Calculated properties

With r2SCAN, we obtain for orthorhombic potassium scandium zirconium oxide (KScZr2O6) (Amm2) a V/N of 14 Å³ per atom.
Calculations on rhombohedral cesium hafnium tin chloride (Cs4HfSnCl12) (R-3m) with PBE yield a V/N of 34 Å³ per atom.
Calculations on trigonal Ga2CO (P3m1) (-1% uniaxial strain along [11-20]) with PET-OMat-S (machine-learned potential) yield a V/N of 13 Å³ per atom.
Calculations on cubic lithium copper sulfide (LiCuS) (F-43m) (at 12 GPa) with PBEsol+U yield a V/N of 12 Å³ per atom.
With PBE, we obtain for tetragonal lead zinc selenide (PbZn4Se5) (I4/mmm) a V/N of 22 Å³ per atom.
Calculations on cubic Ni4InBi intermetallic (F-43m) with WC yield a V/N of 14 Å³ per atom.
As measured, BiTe (P-3m1) has a volume of 33.94 Å³/atom (diffraction). With rev-vdW-DF2, we obtain for trigonal bismuth telluride (BiTe) (P-3m1) a V/N of 35 Å³ per atom.
With vdW-DF-C09, we obtain for WIrO4 (P-6m2) a V/N of 12 Å³ per atom.
Calculations on monoclinic hafnium vanadium niobium nitride (HfVNb2N4) (P2/m) (+0.8% biaxial strain in the (100) plane) with PET-OMAD-S (machine-learned potential) yield a V/N of 10 Å³ per atom.
With PBEsol, we obtain for tetragonal indium gallium arsenide (In2GaAs3) (I-4m2) (-1.2% biaxial strain in the (001) plane) a V/N of 26 Å³ per atom.
With PBE, we obtain for Mg3Be3Zn2S8 (C2/m) (at 4 GPa) a V/N of 15 Å³ per atom.
With SevenNet-l3i5 (machine-learned potential), we obtain for tetragonal strontium zirconium ruthenium oxide (Sr2ZrRuO6) (P4/mmm) a V/N of 14 Å³ per atom.